Relaxed structures from a DFT study of Sc on Zn's site in ZnTe (F-43m)

They can include metastable forms and reference structures, such as a clean host or a free molecule. Learned potentials proposed many of the starting structures, and made any amorphous part.

A periodic cell (ScTe27Zn26, charge +1), relaxed in r2SCAN+rVV10:
54
Lattice="9.1221 0 -9.1221 0 9.1221 -9.1221 9.1221 9.1221 0" pbc="T T T"
Te 10.673 10.691 -16.696
Te 13.675 13.67 -16.713
Te 16.613 16.632 -16.61
Te 10.646 7.608 -13.671
Te 7.604 10.646 -13.667
Te 13.683 10.658 -13.684
Te 10.655 13.668 -13.694
Te 16.714 13.674 -13.675
Te 13.683 16.717 -13.683
Zn 6.09 6.095 -12.152
Zn 9.123 9.127 -12.151
Zn 12.155 12.159 -12.151
Te 16.676 10.71 -10.684
Te 13.688 13.674 -10.651
Te 10.762 16.631 -10.749
Te 10.644 4.578 -10.643
Te 7.601 7.603 -10.641
Te 13.675 7.604 -10.644
Te 4.579 10.648 -10.637
Te 10.64 10.639 -10.639
Te 7.609 13.678 -10.638
Zn 6.047 3.085 -9.078
Zn 3.096 6.045 -9.076
Zn 9.121 6.099 -9.121
Zn 6.092 9.127 -9.119
Zn 12.153 9.125 -9.121
Zn 9.124 12.159 -9.119
Sc 9.108 18.142 -9.137
Te 7.599 4.577 -7.6
Te 4.572 7.608 -7.594
Te 10.64 7.602 -7.603
Te 7.605 10.639 -7.603
Te 13.664 10.645 -7.604
Te 10.638 13.678 -7.603
Zn 3.041 3.056 -6.078
Zn 9.083 3.079 -6.054
Zn 6.076 6.085 -6.07
Zn 12.156 6.095 -6.09
Zn 3.067 9.113 -6.053
Zn 9.122 9.124 -6.089
Zn 6.093 12.161 -6.089
Zn 6.03 0.065 -6.029
Zn 0.04 6.045 -6.024
Te 4.561 4.558 -4.56
Te 7.602 7.602 -4.566
Te 10.638 10.644 -4.576
Zn 3.097 0.066 -3.09
Zn 0.043 3.084 -3.071
Zn 9.095 6.04 -3.09
Zn 6.052 9.107 -3.071
Zn 6.082 3.058 -3.039
Zn 3.05 6.085 -3.046
Zn 3.069 3.081 -0.036
Zn 6.032 6.042 -0.035

A periodic cell (ScTe27Zn26, charge -1), relaxed in r2SCAN+rVV10:
54
Lattice="9.1221 0 -9.1221 0 9.1221 -9.1221 9.1221 9.1221 0" pbc="T T T"
Te 10.612 10.596 -16.753
Te 13.623 13.588 -16.685
Te 16.54 16.657 -16.644
Zn 9.09 6.122 -15.198
Zn 12.214 9.243 -15.153
Zn 15.097 12.064 -15.117
Te 10.623 7.634 -13.719
Te 7.583 10.667 -13.693
Te 10.68 13.587 -13.738
Te 16.68 13.705 -13.745
Te 13.649 16.726 -13.713
Te 13.807 10.456 -13.557
Zn 12.25 12.064 -12.267
Zn 9.105 3.14 -12.197
Zn 12.136 6.121 -12.18
Zn 9.117 9.143 -12.174
Zn 15.181 15.208 -12.182
Te 16.478 10.867 -10.888
Te 10.717 16.659 -10.806
Te 10.629 4.584 -10.658
Te 7.575 7.612 -10.668
Te 4.553 10.666 -10.659
Te 10.625 10.672 -10.665
Te 7.578 13.736 -10.666
Te 13.62 13.704 -10.681
Te 13.615 7.604 -10.65
Zn 9.088 12.196 -9.156
Zn 12.108 3.038 -9.135
Zn 6.047 3.137 -9.14
Zn 15.037 6.039 -9.108
Zn 3.05 6.121 -9.143
Zn 9.106 6.111 -9.139
Zn 6.074 9.144 -9.123
Zn 12.139 9.144 -9.141
Te 7.587 4.582 -7.618
Te 4.535 7.631 -7.613
Te 10.63 7.617 -7.618
Te 7.583 10.671 -7.614
Te 13.651 10.687 -7.627
Te 10.603 13.734 -7.637
Zn 6.007 0.068 -6.051
Zn 9.108 3.039 -6.134
Zn 3.01 3.101 -6.111
Zn 6.076 6.119 -6.102
Zn 12.129 6.065 -6.112
Zn 9.115 9.146 -6.103
Te 4.54 4.591 -4.583
Te 7.607 7.605 -4.628
Te 10.622 10.687 -4.587
Zn 9.143 6.042 -3.2
Zn 3.067 0.062 -3.103
Zn 6.071 3.092 -3.052
Zn 7.173 7.97 -1.948
Sc 8.864 9.109 -0.245

A periodic cell (ScTe27Zn26, charge -3), relaxed in r2SCAN+rVV10 with forces of up to 0.13 eV/Å left:
54
Lattice="9.1221 0 -9.1221 0 9.1221 -9.1221 9.1221 9.1221 0" pbc="T T T"
Te 10.651 10.689 -16.789
Te 13.632 13.658 -16.698
Te 16.579 16.703 -16.692
Zn 18.184 15.27 -15.27
Zn 12.196 9.308 -15.203
Zn 15.092 12.119 -15.114
Te 10.602 7.675 -13.763
Te 16.687 13.761 -13.773
Te 7.546 10.675 -13.748
Te 10.65 13.593 -13.706
Te 13.757 10.517 -13.585
Te 13.618 16.663 -13.641
Zn 12.115 6.177 -12.199
Zn 9.095 9.193 -12.206
Zn 12.316 12.199 -12.187
Zn 15.107 15.11 -12.101
Te 16.416 10.998 -11.073
Te 10.619 4.6 -10.711
Te 7.562 7.628 -10.708
Te 13.587 7.645 -10.653
Te 4.539 10.68 -10.693
Te 10.621 10.697 -10.68
Te 7.556 13.756 -10.685
Te 10.652 16.686 -10.697
Te 13.775 13.569 -10.506
Sc 17.876 9.362 -9.419
Zn 12.225 15.182 -9.257
Zn 12.141 3.1 -9.156
Zn 9.057 6.088 -9.163
Zn 9.077 12.217 -9.173
Zn 15.076 6.114 -9.117
Zn 6.051 9.143 -9.148
Zn 12.093 9.145 -9.121
Zn 7.069 1.916 -8.215
Te 7.484 4.59 -7.712
Te 10.605 13.744 -7.66
Te 10.583 7.586 -7.629
Te 4.492 7.652 -7.644
Te 13.569 10.644 -7.572
Te 7.552 10.692 -7.632
Zn 9.071 3.124 -6.215
Zn 6.064 6.13 -6.161
Zn 12.088 6.065 -6.078
Zn 9.075 9.14 -6.13
Zn 15.066 9.094 -6.057
Zn 12.1 12.213 -6.116
Te 7.585 7.597 -4.654
Te 4.512 4.618 -4.601
Te 10.62 10.655 -4.614
Zn 9.149 6.102 -3.17
Zn 9.121 12.246 -3.165
Zn 6.066 3.102 -3.089
Zn 12.129 9.124 -3.061
Zn 7.132 8.15 -2.018

A periodic cell (ScTe27Zn26, charge -3, net moment 2 μB), relaxed in r2SCAN+rVV10 with forces of up to 0.14 eV/Å left:
54
Lattice="9.1221 0 -9.1221 0 9.1221 -9.1221 9.1221 9.1221 0" pbc="T T T"
Zn 15.145 15.205 -18.128
Te 13.559 13.533 -16.95
Te 16.758 16.775 -16.781
Te 10.731 10.826 -16.358
Zn 12.257 15.125 -15.364
Zn 15.208 12.45 -15.246
Zn 12.222 9.154 -15.088
Zn 18.115 15.231 -15.15
Te 13.829 16.588 -13.83
Te 10.633 7.625 -13.675
Te 7.561 10.694 -13.653
Te 13.741 10.745 -13.702
Te 10.677 13.791 -13.671
Te 16.907 13.537 -13.617
Zn 15.364 15.12 -12.271
Zn 12.351 18.093 -12.34
Zn 9.121 9.166 -12.163
Zn 12.198 12.228 -12.185
Zn 12.104 6.135 -12.072
Zn 15.138 9.187 -12.136
Te 10.528 4.597 -10.779
Te 7.591 7.625 -10.655
Te 4.585 10.604 -10.747
Te 10.652 10.702 -10.656
Te 16.43 10.857 -10.7
Te 13.677 13.795 -10.668
Te 10.748 16.747 -10.739
Te 13.674 7.628 -10.615
Te 7.601 13.762 -10.63
Sc 9.283 0.323 -9.225
Zn 9.172 6.091 -9.194
Zn 6.085 9.19 -9.151
Zn 5.953 3.17 -9.064
Zn 3.022 6.145 -9.149
Zn 12.158 9.17 -9.114
Zn 9.121 12.227 -9.119
Te 7.587 4.639 -7.59
Te 10.641 7.599 -7.627
Te 4.551 7.671 -7.603
Te 7.591 10.699 -7.609
Te 13.645 10.707 -7.567
Te 10.622 13.771 -7.601
Zn 3.043 3.166 -6.082
Zn 6.089 6.177 -6.068
Zn 15.246 9.135 -6.139
Zn 9.121 9.157 -6.124
Zn 9.05 3.185 -5.951
Te 10.793 10.551 -4.692
Te 4.561 4.655 -4.533
Te 7.602 7.688 -4.531
Zn 6.073 3.108 -3.01
Zn 9.155 6.151 -3.02
Zn 0.752 1.736 -2.306
Zn 2.286 2.301 -0.566

A periodic cell (ScTe27Zn26, charge -2, net moment 1 μB), relaxed in r2SCAN+rVV10:
54
Lattice="9.1221 0 -9.1221 0 9.1221 -9.1221 9.1221 9.1221 0" pbc="T T T"
Te 10.615 10.654 -16.749
Te 13.64 13.612 -16.685
Te 16.637 16.682 -16.718
Zn 12.175 9.234 -15.186
Zn 18.184 15.228 -15.234
Zn 15.096 12.079 -15.107
Te 10.605 7.622 -13.736
Te 7.571 10.662 -13.707
Te 10.681 13.611 -13.719
Te 16.688 13.704 -13.741
Te 13.657 16.717 -13.703
Te 13.766 10.453 -13.598
Zn 12.258 12.078 -12.264
Zn 9.106 3.104 -12.186
Zn 12.125 6.132 -12.179
Zn 9.118 9.153 -12.187
Zn 15.181 15.186 -12.183
Zn 12.152 18.212 -12.173
Te 16.335 10.912 -11.039
Te 10.62 4.583 -10.662
Te 7.571 7.62 -10.671
Te 4.538 10.661 -10.67
Te 10.628 10.673 -10.663
Te 7.574 13.733 -10.668
Te 13.63 13.7 -10.671
Te 10.642 16.684 -10.714
Te 13.606 7.597 -10.643
Sc 17.927 9.307 -9.433
Zn 9.089 12.205 -9.151
Zn 12.134 15.226 -9.182
Zn 6.064 3.095 -9.138
Zn 12.125 3.058 -9.131
Zn 9.101 6.115 -9.141
Zn 15.077 6.07 -9.092
Zn 12.145 9.141 -9.136
Zn 6.057 9.151 -9.12
Te 7.583 4.581 -7.623
Te 4.506 7.622 -7.634
Te 10.629 7.615 -7.617
Te 7.579 10.673 -7.611
Te 13.675 10.659 -7.614
Te 10.622 13.705 -7.62
Zn 9.112 3.06 -6.117
Zn 6.061 6.126 -6.12
Zn 12.138 6.066 -6.103
Zn 9.113 9.144 -6.1
Zn 15.181 9.094 -6.09
Zn 12.141 12.166 -6.098
Te 4.531 4.59 -4.587
Te 7.611 7.587 -4.649
Te 10.631 10.655 -4.561
Zn 9.155 6.07 -3.161
Zn 6.066 3.088 -3.055
Zn 7.182 7.986 -1.959

A periodic cell (ScTe27Zn26, net moment 1 μB), relaxed in r2SCAN+rVV10 with forces of up to 0.14 eV/Å left:
54
Lattice="9.1221 0 -9.1221 0 9.1221 -9.1221 9.1221 9.1221 0" pbc="T T T"
Te 13.667 13.671 -16.709
Te 10.738 10.734 -16.627
Te 16.616 16.611 -16.633
Zn 6.058 9.122 -15.178
Zn 15.209 12.17 -15.202
Te 10.641 7.596 -13.68
Te 7.598 10.641 -13.681
Te 13.682 10.65 -13.683
Te 10.644 13.683 -13.682
Te 16.722 13.682 -13.683
Te 13.683 16.718 -13.682
Zn 6.088 6.093 -12.163
Zn 12.166 6.091 -12.161
Zn 3.068 9.122 -12.184
Zn 9.122 9.133 -12.162
Zn 12.16 12.171 -12.159
Te 16.618 10.744 -10.75
Te 13.692 13.677 -10.652
Te 10.75 16.616 -10.728
Te 10.64 4.564 -10.645
Te 7.603 7.602 -10.643
Te 13.681 7.599 -10.639
Te 4.562 10.64 -10.646
Te 10.642 10.643 -10.642
Te 7.6 13.68 -10.642
Zn 6.053 3.075 -9.101
Zn 3.08 6.048 -9.109
Zn 9.123 6.093 -9.12
Zn 6.085 9.133 -9.122
Zn 12.162 9.133 -9.117
Zn 9.123 12.172 -9.12
Sc 9.11 18.222 -9.128
Te 7.604 4.563 -7.598
Te 4.564 7.6 -7.603
Te 10.641 7.602 -7.599
Te 7.603 10.643 -7.6
Te 13.684 10.64 -7.598
Te 10.644 13.679 -7.6
Zn 3.044 3.048 -6.079
Zn 0.019 6.058 -6.056
Zn 6.082 6.09 -6.08
Zn 12.158 6.094 -6.075
Zn 9.126 9.134 -6.078
Zn 9.105 3.073 -6.047
Zn 3.074 9.113 -6.049
Te 4.562 4.561 -4.561
Te 7.602 7.598 -4.565
Te 10.648 10.642 -4.561
Zn 0.023 3.076 -3.074
Zn 9.107 6.061 -3.062
Zn 6.048 9.111 -3.073
Zn 6.084 3.048 -3.04
Zn 3.068 3.07 -0.019
Zn 6.04 6.042 -0.005

A periodic cell (ScTe27Zn26, charge -2, net moment 1 μB), relaxed in r2SCAN+rVV10 with forces of up to 0.11 eV/Å left:
54
Lattice="9.1221 0 -9.1221 0 9.1221 -9.1221 9.1221 9.1221 0" pbc="T T T"
Te 10.571 10.672 -16.778
Te 13.62 13.631 -16.699
Te 16.553 16.743 -16.707
Zn 18.183 15.303 -15.293
Zn 12.143 9.264 -15.227
Zn 15.092 12.1 -15.127
Zn 15.106 18.219 -15.108
Te 16.681 13.772 -13.804
Te 10.597 7.651 -13.747
Te 7.567 10.673 -13.692
Te 10.72 13.6 -13.651
Te 13.727 10.483 -13.639
Te 13.627 16.67 -13.622
Zn 12.118 6.154 -12.198
Zn 9.114 9.168 -12.171
Zn 12.349 12.137 -12.163
Zn 15.141 15.117 -12.1
Te 16.379 10.931 -11.246
Te 10.617 4.598 -10.686
Te 7.568 7.618 -10.675
Te 13.594 7.624 -10.662
Te 4.538 10.671 -10.666
Te 10.637 10.677 -10.654
Te 7.565 13.751 -10.661
Te 10.638 16.714 -10.69
Te 13.791 13.567 -10.499
Sc 17.817 9.396 -9.447
Zn 12.21 15.183 -9.252
Zn 9.088 12.204 -9.158
Zn 12.109 3.068 -9.141
Zn 9.083 6.104 -9.146
Zn 15.054 6.093 -9.104
Zn 6.055 9.138 -9.124
Zn 12.125 9.131 -9.12
Zn 6.702 2.39 -8.744
Te 10.605 13.748 -7.658
Te 7.593 4.577 -7.602
Te 4.489 7.632 -7.641
Te 10.613 7.594 -7.609
Te 13.635 10.614 -7.553
Te 7.566 10.68 -7.623
Zn 9.138 3.103 -6.076
Zn 6.029 6.121 -6.136
Zn 12.118 6.064 -6.077
Zn 9.085 9.142 -6.114
Zn 12.122 12.225 -6.136
Te 7.607 7.56 -4.656
Te 4.514 4.599 -4.589
Te 10.637 10.67 -4.619
Zn 0.026 3.188 -3.183
Zn 9.17 6.077 -3.152
Zn 6.061 3.104 -3.056
Zn 12.131 9.141 -3.054
Zn 7.143 8.052 -2.012

A periodic cell (ScTe64Zn63, charge +1), relaxed in r2SCAN+rVV10:
128
Lattice="-12.1628 0 12.1628 0 12.1628 12.1628 -12.1628 12.1628 0" pbc="T T T"
Zn -3.087 3.094 0.038
Zn -6.073 6.079 0.018
Zn -9.062 9.069 0.031
Zn -9.114 6.08 3.05
Zn -3.102 0.045 3.103
Zn -6.092 3.058 3.051
Zn -0.038 3.093 3.087
Zn -3.052 6.096 3.053
Zn -12.134 9.068 3.102
Zn -6.075 9.119 3.051
Zn -9.079 12.137 3.084
Te -4.563 4.566 4.565
Te -7.6 7.603 4.563
Te -10.642 10.644 4.571
Te -13.684 13.687 4.575
Zn -6.081 0.022 6.082
Zn -9.113 3.057 6.074
Zn -3.05 3.058 6.091
Zn -12.145 6.079 6.091
Zn -6.08 6.09 6.083
Zn -0.016 6.078 6.073
Zn -15.2 9.13 6.093
Zn -9.113 9.119 6.087
Zn -3.049 9.119 6.076
Zn -12.162 12.168 6.101
Zn -6.083 12.153 6.08
Zn -9.125 15.204 6.088
Te -7.599 4.566 7.6
Te -10.64 7.606 7.604
Te -4.56 7.603 7.603
Te -13.682 10.646 7.606
Te -7.604 10.643 7.604
Te -16.722 13.688 7.604
Te -10.642 13.686 7.606
Te -13.684 16.725 7.605
Zn -9.058 0.046 9.062
Zn -12.127 3.094 9.077
Zn -6.071 3.058 9.113
Zn -15.199 6.093 9.127
Zn -9.111 6.096 9.112
Zn -3.048 6.08 9.115
Zn -18.233 9.129 9.128
Zn -12.16 9.129 9.125
Zn -6.088 9.119 9.113
Zn -0.029 9.067 9.061
Zn -3.087 12.138 9.076
Zn -15.202 12.171 9.124
Zn -9.124 12.165 9.124
Zn -12.166 15.206 9.124
Zn -6.089 15.204 9.126
Zn -9.123 18.236 9.126
Te -10.64 4.578 10.642
Te -13.682 7.607 10.644
Te -7.603 7.606 10.642
Te -16.72 10.646 10.644
Te -10.642 10.645 10.644
Te -4.57 10.644 10.643
Te -19.749 13.688 10.643
Te -13.683 13.686 10.643
Te -7.604 13.686 10.643
Te -16.721 16.725 10.642
Te -10.642 16.723 10.644
Te -13.682 19.759 10.643
Zn -9.077 3.093 12.125
Zn -6.09 6.078 12.147
Zn -3.102 9.067 12.133
Zn -12.163 6.105 12.164
Zn -15.201 9.129 12.166
Zn -9.124 9.129 12.161
Zn -18.225 12.168 12.165
Zn -12.163 12.169 12.164
Zn -6.1 12.168 12.162
Zn -15.202 15.206 12.161
Zn -9.124 15.207 12.166
Zn -12.162 18.231 12.164
Sc -12.161 24.287 12.165
Te -13.685 4.578 13.686
Te -16.721 7.606 13.687
Te -10.642 7.607 13.684
Te -19.754 10.644 13.684
Te -13.682 10.645 13.684
Te -7.604 10.646 13.684
Te -16.72 13.686 13.685
Te -10.642 13.686 13.684
Te -4.574 13.688 13.686
Te -22.742 13.755 13.746
Te -19.757 16.731 13.688
Te -13.682 16.723 13.684
Te -7.603 16.725 13.687
Te -16.745 19.742 13.691
Te -10.642 19.759 13.684
Te -13.778 22.719 13.776
Zn -9.126 6.092 15.2
Zn -12.165 9.129 15.202
Zn -6.092 9.129 15.2
Zn -15.201 12.165 15.202
Zn -9.123 12.171 15.203
Zn -18.238 15.203 15.201
Zn -12.16 15.207 15.202
Zn -15.201 18.237 15.203
Te -13.684 7.606 16.724
Te -16.721 10.643 16.723
Te -10.642 10.646 16.722
Te -19.755 13.687 16.733
Te -13.682 13.686 16.722
Te -7.603 13.688 16.724
Te -22.801 16.731 16.731
Te -16.726 16.723 16.727
Te -10.639 16.725 16.723
Te -13.688 19.744 16.747
Te -19.766 19.765 16.722
Te -16.74 22.8 16.742
Zn -9.125 9.13 18.233
Zn -12.164 12.168 18.227
Zn -15.201 15.204 18.237
Zn -18.244 18.252 18.245
Te -22.797 19.743 19.744
Te -19.746 22.8 19.749
Te -13.683 10.644 19.757
Te -16.735 13.688 19.754
Te -10.64 13.687 19.755
Te -19.762 16.723 19.763
Te -13.687 16.732 19.758
Te -16.721 19.766 19.768
Te -13.746 13.752 22.745
Te -22.711 22.719 22.711
Te -16.731 16.732 22.803
Te -19.742 19.744 22.801

A periodic cell (ScTe64Zn63, charge -1), relaxed in r2SCAN+rVV10:
128
Lattice="-12.1628 0 12.1628 0 12.1628 12.1628 -12.1628 12.1628 0" pbc="T T T"
Zn -3.035 6.078 3.047
Zn -6.072 9.12 3.049
Zn -12.159 15.169 3.026
Zn -3.096 0.012 3.092
Zn -12.164 9.095 3.085
Zn -9.102 12.149 3.061
Te -4.564 4.55 4.558
Te -7.602 7.593 4.562
Te -10.642 10.636 4.566
Te -13.686 13.67 4.568
Zn -12.153 18.185 6.045
Zn -3.043 3.038 6.079
Zn -6.079 6.077 6.084
Zn -9.118 9.12 6.09
Zn -3.029 9.092 6.074
Zn -12.16 12.157 6.089
Zn -9.098 15.159 6.078
Te -7.605 4.55 7.6
Te -10.644 7.589 7.601
Te -4.558 7.575 7.607
Te -13.682 10.633 7.603
Te -7.595 10.624 7.598
Te -16.727 13.674 7.599
Te -10.625 13.656 7.611
Te -13.679 16.701 7.604
Zn -9.074 0.013 9.071
Zn -6.084 3.038 9.121
Zn -12.148 3.132 9.098
Zn -9.117 6.078 9.128
Zn -12.163 9.109 9.126
Zn -6.093 9.093 9.134
Zn -9.095 12.133 9.134
Zn -15.206 12.158 9.122
Zn -12.151 15.182 9.12
Zn -15.194 18.23 9.135
Zn -9.082 18.18 9.107
Zn -1.952 11.035 10.211
Te -13.685 7.584 10.642
Te -16.724 10.633 10.646
Te -10.64 10.62 10.65
Te -4.608 10.606 10.643
Te -19.757 13.67 10.642
Te -13.68 13.666 10.646
Te -7.589 13.671 10.639
Te -16.722 16.699 10.649
Te -10.64 16.71 10.645
Te -13.685 19.764 10.642
Te -10.619 4.568 10.657
Te -7.607 7.574 10.654
Sc -0.223 12.087 11.944
Zn -15.229 3.133 12.179
Zn -12.16 6.08 12.168
Zn -21.241 9.093 12.165
Zn -15.2 9.11 12.164
Zn -9.118 9.106 12.173
Zn -3.168 9.052 12.181
Zn -12.158 12.144 12.17
Zn -6.074 12.143 12.158
Zn -18.237 12.158 12.17
Zn -21.303 15.168 12.167
Zn -15.206 15.181 12.177
Zn -9.114 15.183 12.152
Zn -18.283 18.184 12.174
Zn -12.174 18.241 12.153
Zn -6.085 18.235 12.154
Te -13.669 4.568 13.709
Te -16.725 7.59 13.683
Te -10.631 7.579 13.696
Te -19.759 10.634 13.687
Te -13.677 10.62 13.688
Te -7.602 10.632 13.689
Te -22.807 13.624 13.684
Te -16.716 13.656 13.704
Te -10.641 13.671 13.687
Te -4.556 13.688 13.675
Te -19.781 16.66 13.698
Te -13.682 16.709 13.688
Te -7.607 16.715 13.681
Te -16.775 19.661 13.732
Te -10.645 19.762 13.682
Te -13.822 22.685 13.803
Zn -12.153 9.106 15.209
Zn -15.193 12.133 15.233
Zn -9.121 12.146 15.205
Zn -18.25 15.161 15.229
Zn -12.176 15.181 15.214
Zn -6.081 15.196 15.194
Zn -21.284 18.205 15.208
Zn -15.221 18.18 15.244
Zn -9.125 18.242 15.203
Zn -18.265 21.255 15.202
Te -13.672 7.575 16.72
Te -16.728 10.624 16.735
Te -10.637 10.632 16.724
Te -13.689 13.668 16.741
Te -7.606 13.681 16.721
Te -22.792 16.66 16.713
Te -10.647 16.715 16.72
Te -19.764 19.726 16.727
Te -13.699 19.738 16.734
Te -16.756 22.783 16.739
Te -19.738 13.627 16.751
Te -16.726 16.65 16.759
Zn -6.092 12.164 18.238
Zn -9.132 15.196 18.246
Zn -18.243 18.2 18.248
Zn -12.174 18.235 18.242
Zn -21.288 21.255 18.226
Zn -15.211 21.278 18.249
Zn -12.168 12.142 18.253
Zn -18.166 12.205 18.325
Zn -15.298 15.076 18.34
Te -13.682 10.605 19.72
Te -13.708 16.724 19.719
Te -22.758 19.662 19.716
Te -19.753 22.783 19.736
Te -10.651 13.688 19.771
Te -19.73 16.65 19.764
Te -16.727 19.748 19.763
Te -16.576 13.473 19.914
Zn -12.143 9.053 21.161
Zn -18.15 15.076 21.192
Zn -15.206 18.215 21.285
Zn -18.241 21.278 21.28
Te -13.856 13.916 22.634
Te -22.687 22.686 22.673
Te -16.772 16.724 22.782
Te -19.755 19.738 22.792

A periodic cell (ScTe64Zn63, net moment 1 μB), relaxed in r2SCAN+rVV10 with forces of up to 0.10 eV/Å left:
128
Lattice="-12.1628 0 12.1628 0 12.1628 12.1628 -12.1628 12.1628 0" pbc="T T T"
Zn -6.075 6.075 0.011
Zn -6.085 3.043 3.045
Zn -9.122 6.079 3.041
Zn -3.042 6.082 3.042
Zn -6.077 9.119 3.045
Zn -0.018 3.072 3.077
Zn -12.152 9.086 3.074
Zn -9.078 12.154 3.078
Te -4.56 4.558 4.562
Te -7.603 7.599 4.561
Te -10.642 10.642 4.563
Te -13.689 13.672 4.559
Zn -6.082 0.008 6.082
Zn -9.121 3.038 6.082
Zn -3.042 3.038 6.08
Zn -12.154 6.08 6.081
Zn -6.081 6.083 6.081
Zn -0.009 6.079 6.081
Zn -9.122 9.122 6.081
Zn -3.041 9.121 6.081
Zn -12.165 12.166 6.084
Zn -6.085 12.151 6.078
Te -7.602 4.558 7.601
Te -10.641 7.599 7.602
Te -4.56 7.599 7.602
Te -13.686 10.638 7.599
Te -7.604 10.639 7.601
Te -16.723 13.68 7.601
Te -10.64 13.682 7.6
Te -13.685 16.719 7.6
Zn -6.078 3.043 9.117
Zn -12.146 3.075 9.082
Zn -9.121 6.082 9.121
Zn -3.041 6.08 9.121
Zn -12.165 9.123 9.121
Zn -6.087 9.118 9.118
Zn -0.014 9.086 9.09
Zn -15.206 12.161 9.12
Zn -9.122 12.165 9.122
Zn -3.091 12.155 9.081
Zn -12.163 15.204 9.121
Zn -6.082 15.205 9.121
Te -10.639 4.558 10.646
Te -13.686 7.597 10.64
Te -7.603 7.598 10.643
Te -16.728 10.638 10.64
Te -10.642 10.639 10.642
Te -4.572 10.632 10.64
Te -19.757 13.681 10.634
Te -13.685 13.68 10.641
Te -7.599 13.681 10.641
Te -16.724 16.721 10.642
Te -10.64 16.722 10.641
Te -13.687 19.76 10.647
Zn -12.163 6.087 12.163
Zn -6.091 6.072 12.152
Zn -21.237 9.077 12.161
Zn -15.205 9.123 12.16
Zn -9.121 9.123 12.165
Zn -3.091 9.075 12.165
Zn -18.242 12.166 12.161
Zn -12.163 12.164 12.163
Zn -6.083 12.165 12.165
Sc -0.003 12.162 12.162
Zn -21.25 15.226 12.155
Zn -15.205 15.204 12.163
Zn -9.121 15.204 12.162
Zn -3.081 15.231 12.172
Zn -12.163 18.241 12.163
Te -13.687 4.559 13.679
Te -16.722 7.598 13.683
Te -10.64 7.597 13.685
Te -19.754 10.633 13.684
Te -13.684 10.639 13.683
Te -7.598 10.638 13.685
Te -16.726 13.682 13.685
Te -10.641 13.68 13.684
Te -4.569 13.68 13.693
Te -19.752 16.732 13.682
Te -13.686 16.722 13.685
Te -7.602 16.72 13.684
Te -16.76 19.729 13.687
Te -10.639 19.76 13.68
Te -22.713 13.764 13.784
Te -13.784 22.704 13.774
Zn -12.161 9.123 15.205
Zn -15.204 12.165 15.203
Zn -9.12 12.161 15.205
Zn -18.245 15.205 15.204
Zn -12.164 15.204 15.204
Zn -21.284 18.242 15.204
Zn -15.207 18.243 15.205
Zn -18.25 21.281 15.208
Zn -15.247 24.31 15.242
Te -13.684 7.598 16.724
Te -16.722 10.639 16.725
Te -10.64 10.638 16.727
Te -19.743 13.682 16.743
Te -13.686 13.682 16.725
Te -7.602 13.68 16.725
Te -22.806 16.733 16.738
Te -16.724 16.72 16.724
Te -10.64 16.718 16.725
Te -13.685 19.741 16.742
Te -19.768 19.759 16.724
Te -16.757 22.795 16.753
Zn -12.161 12.166 18.242
Zn -21.283 15.203 18.243
Zn -15.207 15.203 18.244
Zn -18.245 18.245 18.244
Zn -21.283 21.283 18.244
Zn -15.207 21.283 18.244
Te -16.753 13.681 19.739
Te -13.684 16.735 19.747
Te -22.806 19.743 19.747
Te -19.734 22.796 19.736
Te -13.685 10.643 19.764
Te -10.636 13.672 19.766
Te -19.766 16.72 19.765
Te -16.721 19.759 19.765
Zn -21.241 24.311 21.249
Zn -21.283 18.244 21.283
Zn -15.206 18.242 21.284
Zn -18.241 21.281 21.28
Te -13.783 13.771 22.701
Te -22.709 22.705 22.714
Te -16.74 16.735 22.806
Te -19.732 19.731 22.801

A periodic cell (ScTe27Zn26, charge -1), relaxed in r2SCAN+rVV10 with forces of up to 0.12 eV/Å left:
54
Lattice="9.1221 0 -9.1221 0 9.1221 -9.1221 9.1221 9.1221 0" pbc="T T T"
Zn 12.047 12.039 -18.182
Zn 15.044 15.15 -18.025
Te 10.55 10.42 -16.823
Te 16.706 16.735 -16.755
Te 13.62 13.534 -16.668
Zn 9.185 12.039 -15.329
Zn 9.12 6.152 -15.205
Zn 12.164 9.223 -15.214
Zn 12.188 15.178 -15.184
Te 10.708 13.527 -13.76
Te 10.673 7.632 -13.665
Te 7.602 10.661 -13.679
Te 16.748 13.716 -13.675
Te 13.682 16.727 -13.687
Te 13.73 10.653 -13.639
Zn 9.357 15.136 -12.327
Zn 6.093 6.11 -12.159
Zn 9.13 9.151 -12.164
Zn 9.11 3.064 -12.145
Zn 12.168 6.114 -12.12
Zn 15.302 9.391 -12.053
Zn 12.219 12.161 -12.118
Te 10.612 16.732 -10.667
Te 10.675 4.562 -10.626
Te 7.623 7.609 -10.629
Te 4.575 10.661 -10.646
Te 10.647 10.658 -10.614
Te 13.697 13.716 -10.626
Te 7.628 13.795 -10.625
Te 13.646 7.574 -10.511
Te 17.054 10.773 -10.326
Zn 6.104 3.053 -9.15
Zn 9.135 6.066 -9.111
Zn 3.042 6.153 -9.133
Zn 6.09 9.148 -9.118
Zn 9.149 12.232 -9.097
Zn 12.16 9.157 -9.049
Te 7.617 4.559 -7.577
Te 4.59 7.628 -7.576
Te 10.666 7.577 -7.581
Te 7.636 10.654 -7.596
Te 13.684 10.692 -7.581
Te 10.666 13.741 -7.583
Zn 3.069 3.112 -6.056
Zn 6.135 6.114 -6.074
Zn 15.203 9.126 -6.096
Zn 9.202 9.153 -6.08
Zn 6.132 12.16 -6.029
Te 7.742 7.572 -4.587
Te 10.67 10.693 -4.561
Te 4.587 4.628 -4.539
Zn 6.102 3.105 -3.024
Zn 12.154 9.126 -3.04
Sc 7.662 7.866 -1.466
